First-principles data

| Crystal | Symmetry | Case | Theory | Result | experimental value |
|---|---|---|---|---|---|
| γ-iron disilicide | - | +1% (111) biaxial strain | MACE-MPA-0 (machine-learned potential) | average volume per atom 13 A^3/atom | unstrained FeSi2 (P4/mmm): volume 12.88 Å³/atom (diffraction) |
| SnO2 | Ama2 | - | PBEsol | median photon energy of the optical transitions 7.150 eV | - |